First-principles data

compound & symmetry & case & theory & remark & result & experimental value \\
\hline
Ti6RhPd & Pm-3 & - & MACE-MPA-0 (machine-learned potential) & - & atomic volume 15.8 Å³/atom & - \\
ordered NiAl0.5In0.5 & Pmma & +2.4% [010]/[100] shear strain & DFT (r2SCAN) & - & density of states N(E) averaged over approximately EF ± 0.4 eV 0.436 states/eV per atom; elastic strain energy 1.440 meV/atom; shear component of the stress tensor 1.269 GPa & - \\
ordered Ba3Hf0.5Ti1.5O7 & Amm2 & - & DFT (PBEsol) & doubtful & directional harmonic mean hole mass ⟨1/mh*⟩⁻¹ 5.167 m0 & - \\
B2 CoFe & Pm-3m & - & SevenNet-l3i5 (machine-learned potential) & - & enthalpy of formation -0.04 eV per atom & - \\
Rb2MnFeC6N6 & Fm-3m & - & hybrid DFT (HSE06) & - & maximum site-projected spin moment 4.558 Bohr magnetons & - \\
Fe4As3PSe4 & P1 & P1 order with 40% unlike pairs & DFT (PBEsol) & - & relative energy vs. the P1 ordering with 50% heteroatomic pairs -0.709 meV/atom & - \\
C8H10N14O4 & P-1 & -2% biaxial strain in the (001) plane & r2SCAN+D3(BJ) & - & atomic volume 9.4 Å³/atom & unstrained C8H10N14O4 (P-1): volume 9.96 Å³/atom (150 K, diffraction) \\
K2HfBr5I & I4mm & - & rev-vdW-DF2 & - & onset of the high-absorption region (α ≥ 10/μm) 2.906 eV; spectral reflectance at 589 nm 15.12 %; index of refraction n for 589 nm light 2.273; imaginary part of the refractive index at 589 nm 0.000; index of refraction n for 193 nm light 2.369; imaginary part of the refractive index at 193 nm 0.815 & - \\
AgSnZnMnSe4 & C2 & up-up-down magnetic order & HISS & - & maximum site-projected spin moment 4.314 Bohr magnetons & - \\
Be3Cd3SeTe5 & P3m1 & - & DFT (LDA) & - & conduction-band effective mass 0.12 m0 & - \\
BaHfSb2O8 & C2/m & -0.75% biaxial strain in the (001) plane & hybrid DFT (HSE06) & doubtful & directional harmonic mean hole mass ⟨1/mh*⟩⁻¹ 3.506 m0 & - \\
BiSe2 & C2/m & - & HSE06+D3(BJ) & - & calculated band gap 1.27 eV & - \\